DFT results

With HSEsol, we obtain for HfTaWMo (Pmmm, #47) (on the lattice of TiTaWMo) (remark: without LO-TO splitting) a top optical phonon of 236 cm⁻¹. Calculations on stibnite Sb2S3 (Pnma) (+2% uniaxial strain along [001]) with DFT-LDA (remark: without LO-TO splitting) yield a top optical phonon of 324 cm⁻¹. Calculations on Hf<sub>2</sub>Ti<sub>2</sub>Ru (R-3m, #166) (on the lattice of Ti2Nb2Ru) with HSE (remark: without LO-TO splitting) yield a top optical phonon of 351 cm⁻¹. Calculations on Hf<sub>3</sub>Te<sub>2</sub> (I4/mmm, #139) (+1.5% uniaxial strain along [100]) with r²SCAN+D3(BJ) (remark: without LO-TO splitting) yield a top optical phonon of 176 cm⁻¹. With HSE, we obtain for AlRhF<sub>6</sub> (R-3, #148) (remark: without LO-TO splitting) a top optical phonon of 677 cm⁻¹. Calculations on CdHg<sub>2</sub>Te<sub>3</sub> (Cmc2<sub>1</sub>, #36) with PET-MAD-S 1.6+D3(BJ) (machine-learned potential) (remark: without LO-TO splitting) yield a top optical phonon of 151 cm⁻¹. Calculations on Ga<sub>4</sub>NAs<sub>3</sub> (Amm2, #38) (on the lattice of Al4NAs3) with r²SCAN (remark: without LO-TO splitting) yield a top optical phonon of 498 cm⁻¹. Calculations on Ni<sub>2</sub>Sn (Pmmn, #59) with GGA-PBEsol (remark: without LO-TO splitting) yield a top optical phonon of 272 cm⁻¹. With GGA-PBEsol, we obtain for Hf<sub>3</sub>ScP<sub>4</sub> (P3m1, #156) (remark: without LO-TO splitting) a top optical phonon of 380 cm⁻¹. With GGA-PBEsol, we obtain for RbLiMgS<sub>2</sub> (I-4m2, #119) (remark: without LO-TO splitting) a top optical phonon of 408 cm⁻¹. With GGA-PBEsol, we obtain for zinc-blende AlN (+1.2% shear strain between [001] and [110]) (remark: without LO-TO splitting) a top optical phonon of 653 cm⁻¹. As measured, AlN (F-43m) has a highest zone-centre phonon of 646 cm⁻¹ (film, infrared spectroscopic ellipsometry). With SevenNet-l3i5 (machine-learned potential), we obtain for YPd<sub>7</sub> (Fm-3m, #225) (remark: without LO-TO splitting) a top optical phonon of 218 cm⁻¹. Calculations on CoPd7 (Fm-3m) with HSE12 (remark: without LO-TO splitting) yield a top optical phonon of 238 cm⁻¹. With SevenNet-l3i5 (machine-learned potential), we obtain for Pt2Pd3 (I4/mmm) (remark: without LO-TO splitting) a top optical phonon of 171 cm⁻¹. Calculations on V<sub>2</sub>FePd<sub>5</sub> (I4/mmm, #139) with GGA-PBEsol (remark: without LO-TO splitting) yield a top optical phonon of 267 cm⁻¹. With HSE06+D3(BJ), we obtain for AuO2F6 (P-1) (at 1 GPa) (remark: without LO-TO splitting) a top optical phonon of 2014 cm⁻¹.